Calculated properties

| crystal | space group | case | functional | remark | result | measured |
|---|---|---|---|---|---|---|
| NaAg2ScCl6 | R-3 | +2% strain applied along the [1-100] axis | GGA-PBEsol | - | calculated smallest direct gap 2.896 eV | - |
| Mg2La3In | P4/mmm | - | r²SCAN | - | lattice constant a 3.967 Å; lattice constant c 12.00 Å; density 5.102 g/cm³; mean distance to the nearest neighbour 3.423 Å | - |
| CuAuAgIn | I-4m2 | - | HISS | - | lowest optical phonon at the zone centre (negative if imaginary) 93.49 cm⁻¹ | - |
| TiIr6Rh | Fm-3m | - | MS-B86bl | doubtful | density of states within about 0.2 eV of the Fermi level 0.678 states/eV per atom | - |
| Zr2TiOs3 | P-3m1 | - | GGA-PBEsol | - | longitudinal speed of sound in a polycrystal 5.312 km/s; transverse speed of sound in a polycrystal 2.861 km/s; elastic Debye temperature 375.5 K | - |
| Ir7Al | Fm-3m | - | optB86b-vdW | - | density of states within about 0.2 eV of the Fermi level 0.790 states/eV per atom; shear modulus (Hill average) 196.6 GPa; Young's modulus (Hill average) 492.8 GPa; elastic constant C11 524.8 GPa; elastic constant C12 236.6 GPa; elastic constant C44 242.1 GPa | - |
| Ta2C | R-3m | - | r²SCAN | - | volume 14.0 Å³ per atom | Ta2C (P-3m1): volume 13.77 Å³/atom (293 K, diffraction) |
| Al3GaSb2Bi2 | Fmm2 | - | HLE16 | doubtful: the gap is so narrow that the bands may be crossed or inverted | calculated band gap 0.09 eV | - |
| TiAgF6 | P-1 | +1% equibiaxial strain in (001) | HISS | - | volume 16.2 Å³ per atom | unstrained TiAgF6 (P-1): volume 14.10 Å³/atom (diffraction) |
| InGaZnO4 | R3m | +1.5% [1-100] uniaxial strain, lateral dimensions fixed | HSE06 | - | calculated band gap 2.92 eV | unstrained InGaZnO4 (phase not stated): band gap 3.4 eV |
| AlNbO4 | I-4m2 | -1% equibiaxial strain in (001) | PET-OMat-S (machine-learned potential) | - | energy relative to the unstrained cell 2.464 meV/atom; mean in-plane stress, positive in tension -3.285 GPa | - |
| Zr4Rh4As3P | P-43m | - | TASK | doubtful | mean electron effective mass 0.42 electron masses | - |
| RuCd2 | I4/mcm | - | r2SCAN+D3(BJ) | - | volume 18.8 Å³ per atom | - |
| Mg2Zn3O5 | I4/mmm | +1% equibiaxial strain in (001) | GGA-PBEsol | - | lowest optical phonon at the zone centre (negative if imaginary) 100.4 cm⁻¹; mean lattice thermal conductivity at 300 K 10.86 W/(m K); lattice thermal conductivity across the c axis at 300 K 11.57 W/(m K); mean lattice thermal conductivity at 300 K with a single isotope of each element 10.98 W/(m K) | - |
| B3PAsSb | Imm2 | - | GGA-PBEsol | - | volume 14.2 Å³ per atom | - |
| MgHg3RhNi | C2/m | - | HSE06 | - | calculated band gap 0.00 eV | - |
| Ta2Te3Se | P-3m1 | - | HSE06+D3(BJ) | - | density of states within about 0.4 eV of the Fermi level 0.437 states/eV per atom; energy of mixing from TaSe2 and TaTe2 in the P-3m1 structure 9.852 meV/atom | - |
| AlS | Fmm2 | - | r2SCAN+rVV10 | - | formation energy -1.07 eV per atom | - |
| Ag4C2S5O | P1 | - | HSE06 | doubtful: it includes the strain energy of another functional's geometry | energy of mixing from Ag2CO3 and Ag2CS3 in the P21/m structure -14.90 meV/atom | - |
| EuRuIrGe2 | F222 | - | HSE06 | - | density of states within about 0.4 eV of the Fermi level 0.354 states/eV per atom; spin polarisation near the Fermi level 11.71 %; largest spin moment on one atom 6.942 μB | - |
| Sr4Te3 | R-3m | at 2 GPa | GGA-PBEsol | without LO-TO splitting | highest zone-center phonon frequency 160 cm⁻¹ | - |
| BaCu2HfS4 | I222 | +2.4% strain applied along the [100] axis | GGA-PBEsol | - | lowest optical phonon at the zone centre (negative if imaginary) -31.23 cm⁻¹; mean electronic relative permittivity 7.170; long-wavelength refractive index (mean over directions) 2.678 | - |
| MgBe4CdTe6 | P3 | - | GGA-PBEsol | - | static dielectric constant 9.2 | - |
| TaPd | P4/nmm | - | r²SCAN | - | resistivity times mean free path, ρλ (in the basal plane) 10.04 10⁻¹⁶ Ω m²; resistivity times mean free path, ρλ (along c) 20.60 10⁻¹⁶ Ω m² | - |
| gamma-SrRh2As2 | - | +3.6% [001] uniaxial strain, lateral dimensions fixed | CHGNet 0.3.0 (machine-learned potential) | without LO-TO splitting | highest zone-center phonon frequency 206 cm⁻¹ | - |
| Cd2Sn2AsP3 | C2 | - | LDA | without LO-TO splitting | highest zone-center phonon frequency 338 cm⁻¹ | - |
| Cs3TlF4 | R3m | - | G0W0+BSE | - | binding energy of the lowest direct exciton 1.615 eV; energy of the lowest bright exciton 5.695 eV; refractive index at 589 nm with excitons 1.663 | - |
| CaGaN | P4/nmm | - | GGA-PBEsol | - | volume 15.5 Å³ per atom | volume 16.05 Å³/atom (diffraction) |
| GeIn2Te4 | R-3m | with the lattice vectors of GeBi2Te4 | r2SCAN+rVV10 | - | lowest optical phonon at the zone centre (negative if imaginary) -71.82 cm⁻¹ | - |
| Sc2PdAg | P4/mmm | - | rMS-RPBEl | - | density of states within about 0.2 eV of the Fermi level 0.752 states/eV per atom; mean Fermi velocity 5.107 10⁵ m/s | - |
| BiGaO3 | Cm | - | r²SCAN | - | mean electron effective mass 0.38 electron masses | - |
| MgCdSi2P4 | I-4 | - | PET-OMAD-S (machine-learned potential) | - | shear modulus (Hill average) 29.06 GPa; Young's modulus (Hill average) 77.53 GPa; highest zone-centre vibration of the computed cell 474.0 cm⁻¹; energy of mixing from MgSiP2 and CdSiP2 in the I-42d structure -1.235 meV/atom; Poisson's ratio (Hill average) 0.334; longitudinal speed of sound in a polycrystal 6.073 km/s | - |